DFT results

Crystal & Symmetry & Case & Method & Remark & Result & experimental value \\
\hline
intermetallic Sr$_3$Ca$_4$ & I4/mmm & neutral vacancy on the Ca sublattice (next to 8 Ca and 6 Sr), Ca-rich environment, 35 atoms per supercell & r2SCAN+rVV10 & - & formation energy 0.86 eV & - \\
monoclinic CsRbS4Sb2 & C2, no. 5 & - & PET-OMat-S+D3(BJ) (machine-learned potential) & - & bulk modulus 16 GPa & - \\
gold cobalt sulfide AuCoS$_2$ & P6$_3$/mmc & (11-20)-oriented surface, 5.0-Å-thick slab & r2SCAN+rVV10 & doubtful: it includes the strain energy of another functional's geometry & surface energy 1.13 J/m² & - \\
cadmium indium selenide CdIn$_2$Se$_4$ & I-42m & neutral vacancy on the Cd sublattice, 28-atom supercell, referenced to the pure elements & r2SCAN+rVV10 & doubtful: the cell, or its vacuum, may be too small for this result & formation energy 3.09 eV & - \\
Po(3 1 1) surface & Pm-3m & 7.0-Å-thick slab & r2SCAN+D3(BJ) & - & work function 4.76 eV & - \\
In$_3$Lu$_3$Te$_5$Se & Cm & - & PBEsol & doubtful: it relaxed to a cell whose proportions differ from the given one's by over 8% & formation energy -0.91 eV per atom & - \\
scandium molybdenum nitride Sc$_3$MoN$_4$ & P2/c & (1 1 0)-oriented surface, 7.9-Å-thick slab & HSE06 & - & electron affinity 2.27 eV & - \\
intermetallic HfAu$_5$Ag$_2$ & Fmmm & - & PBEsol & - & density 16.61 g/cm³; mean distance to the nearest neighbour 2.858 Å; mean distance from Hf to its 12 nearest neighbours 2.895 Å & - \\
ordered HfSe$_{0.5}$Te$_{1.5}$ & P-3m1 & Br atom occupying a Se lattice site, 1 of 6 replaced & LDA & - & calculated gap between filled and empty levels 0.000 eV & - \\
ZrHf$_3$S$_6$Se$_2$ & P3m1 & - & rVV10 & - & calculated widest gap near the Fermi level 0.530 eV; calculated gap between filled and empty levels 0.530 eV & - \\
CaYPd4Al2 & P-6m2 & - & r2SCAN+D3(BJ) & - & volume 18.6 Å³ per atom & - \\
titanium manganese oxide TiMnO$_4$ & P2$_1$/c & - & GW (G0W0 from r2SCAN) & - & calculated widest gap near the Fermi level 2.024 eV; calculated gap between filled and empty levels 2.024 eV & - \\
PbFCl-type CeOCl & - & - & MACE-MPA-0 (machine-learned potential) & - & volume 18.8 Å³ per atom & volume = 19.08 Å³/atom (diffraction) \\
cesium manganese arsenide CsMnAs & P4/nmm & neutral vacancy on the Cs sublattice, 24-atom host supercell & PBEsol+DMFT & - & largest lasting moment of a d shell in the paramagnet 3.374 μB; largest instantaneous moment of a d shell 3.575 μB & - \\
MAX-phase GaNb$_2$C & - & - & r²SCAN & - & density of states within about 0.4 eV of the Fermi level 0.381 states/eV per atom & - \\
intermetallic Hf$_4$Zr$_2$MnZn$_5$ & Cm & - & HSE12 & - & calculated band gap 0.00 eV & - \\
half-Heusler NiZrGe & - & - & vdW-DF & - & mean electron effective mass 0.70 electron masses & - \\
MoIr5 & C2/m & (010) surface, 5.8 Å film & HSE12+SOC & doubtful: it includes the strain energy of another functional's geometry & surface energy 3.63 J/m² & - \\
CuGePS(11-20) surface & R3m & 5.6-Å-thick slab & PBEsol & - & work function 5.32 eV & - \\
SrTeO$_4$(0 0 1) surface & C2/c & 6.2-Å-thick slab & HSE06 & - & ionization potential 7.32 eV & - \\
intermetallic PtNiZn$_3$(0 0 1) surface & C2/c & 4.3-Å-thick slab & SG4 & doubtful & density of states within about 0.2 eV of the Fermi level 0.498 states/eV per atom & - \\
intermetallic Y$_4$Rh$_3$Pd & P4/mmm & neutral Rh-on-Pd antisite, 32-atom supercell, referenced to the pure elements & TM & doubtful: it includes the strain energy of another functional's geometry & formation energy 0.07 eV & - \\
ScZrN2 & P4/mmm & - & LDA & - & density of states within about 0.2 eV of the Fermi level 0.230 states/eV per atom; mean Fermi velocity 8.700 10⁵ m/s & - \\
rubidium lanthanum osmium oxide Rb$_2$LaOsO$_6$ & Fm-3m & Ba atom occupying a La lattice site, 1 of 4 replaced & PBEsol & - & density of states within about 0.4 eV of the Fermi level 0.389 states/eV per atom & - \\